CdAg4As2 (R-3m) / r2SCAN meta-GGA / crystallographic density D$_{x}$ 8.724 g/cm^3 / avg. NN distance r$_{NN}$ 2.745 Å / unit-cell edge length a 4.660 Å / lattice constant c 21.07 Å / average distance from the Cd site to its 14 nearest neighbors 3.151 Å
Zn$_{2}$Sc$_{2}$S$_{2}$Se$_{3}$ (P$\bar{3}$m1, #164) / rev-vdW-DF2 / crystallographic density D$_{x}$ 4.093 g/cm^3 / avg. NN distance r$_{NN}$ 2.497 Å / unit-cell edge length a 3.915 Å / lattice constant c 15.95 Å / average distance from the Sc site to its 4 nearest neighbors 2.521 Å
SO$_{2}$ (sulphur dioxide) (P4$_{2}$/mbc, #135) / HSE06+D3 / crystallographic density D$_{x}$ 2.466 g/cm^3 / avg. NN distance r$_{NN}$ 1.501 Å / unit-cell edge length a 8.527 Å / lattice constant c 4.745 Å / average distance from the S site to its 3 nearest neighbors 1.573 Å [experiment: SO2 (phase not stated): density 1.928 g/cm³ (82 K)]
CoPd2 (Cmcm) / DFT (PBEsol) / crystallographic density D$_{x}$ 11.23 g/cm^3 / avg. NN distance r$_{NN}$ 2.607 Å / unit-cell edge length a 3.744 Å / b-axis length 11.31 Å / lattice constant c 3.796 Å / average distance from the Pd site to its 12 nearest neighbors 2.673 Å
SrCaLa$_{2}$Ag$_{2}$Se$_{6}$ (Pm, #6) / HSE06 hybrid DFT / crystallographic density D$_{x}$ 5.565 g/cm^3 / avg. NN distance r$_{NN}$ 2.830 Å / unit-cell edge length a 8.679 Å / b-axis length 4.154 Å / lattice constant c 9.263 Å / β (conventional cell) 101.9 °
HgPbTe$_{2}$ (P6$_{3}$mc, #186) / DFT (PBEsol) / crystallographic density D$_{x}$ 6.919 g/cm^3 / avg. NN distance r$_{NN}$ 2.889 Å / unit-cell edge length a 4.592 Å / lattice constant c 17.43 Å / average distance from the Pb site to its 4 nearest neighbors 3.140 Å
YCr$_{2}$AlO$_{6}$ (R3, #146), ordered R3 structure with 12% unlike-atom pairs / HSE06 hybrid DFT (remark: not the ground state) / crystallographic density D$_{x}$ 5.099 g/cm^3 / avg. NN distance r$_{NN}$ 1.960 Å / unit-cell edge length a 5.116 Å / lattice constant c 27.23 Å
ZnBr$_{2}$ (zinc bromide) (P$\bar{3}$m1, #164) / rev-vdW-DF2 / crystallographic density D$_{x}$ 4.927 g/cm^3 / avg. NN distance r$_{NN}$ 2.633 Å / unit-cell edge length a 3.760 Å / lattice constant c 6.199 Å / average distance from the Zn site to its 6 nearest neighbors 2.633 Å [experiment: ZnBr2 (rhombic): density 4.201 g/cm³ (298 K)]
Lu$_{2}$Si$_{2}$S$_{7}$ (C2/m, #12) / r2SCAN meta-GGA / crystallographic density D$_{x}$ 4.026 g/cm^3 / avg. NN distance r$_{NN}$ 2.211 Å / unit-cell edge length a 8.552 Å / b-axis length 10.68 Å / lattice constant c 5.826 Å / β (conventional cell) 102.2 °
Nb$_{2}$InSn$_{3}$ (Fdd2, #43) / r2SCAN meta-GGA / crystallographic density D$_{x}$ 7.933 g/cm^3 / avg. NN distance r$_{NN}$ 2.885 Å / unit-cell edge length a 5.706 Å / b-axis length 19.53 Å / lattice constant c 9.871 Å / average distance from the In site to its 15 nearest neighbors 3.409 Å
Si$_{5}$C$_{3}$ (P$\bar{4}$m2, #115), P = 3 GPa / r2SCAN meta-GGA / crystallographic density D$_{x}$ 3.109 g/cm^3 / avg. NN distance r$_{NN}$ 1.987 Å / smallest first-neighbour distance of silicon 1.826 Å / maximum first-shell Si–neighbour separation r$_{max}$ 2.631 Å / volume strain ε$_{V}$ -11.74 %
LuIn3 (Pm-3m) / DFT (PBEsol) / crystallographic density D$_{x}$ 9.337 g/cm^3 / avg. NN distance r$_{NN}$ 3.197 Å / unit-cell edge length a 4.521 Å / average distance from the Lu site to its 12 nearest neighbors 3.197 Å [experiment: a = 4.553 Å (diffraction)]